Simulation summary

We ran DFT (PBEsol) on the (001) surface plane of ramsdellite manganese dioxide (thickness t = 6.9 Å) (remark: not the ground state) and found that its ⟨dNN⟩ is 1.842 Å, its film thickness (nucleus to nucleus) is 6.490 Å and its shortest interatomic contact is 1.772 Å.

When substitutional manganese on the iron site (8-fold site) in η-Fe5Si3 (1 out of 20) is calculated with DFT (PBEsol), the DOS near EF (about ±0.4 eV) is 0.895 states/eV per atom, the degree of spin polarisation around EF is -32.01 %, the total spin magnetic moment of the cell is 28.85 μB and the maximum atom-resolved spin moment is 1.711 μB.

When rhombohedral InScO3 [R3c] is calculated with DFT-LDA, the electron effective mass m* is 0.40 m_e.

We ran hybrid DFT (HSE06) on α-germanium selenide [Pnma] and found that its calculated energy gap is 1.12 eV. As measured, it has a band gap of 1.0 eV (single crystal, optical absorption).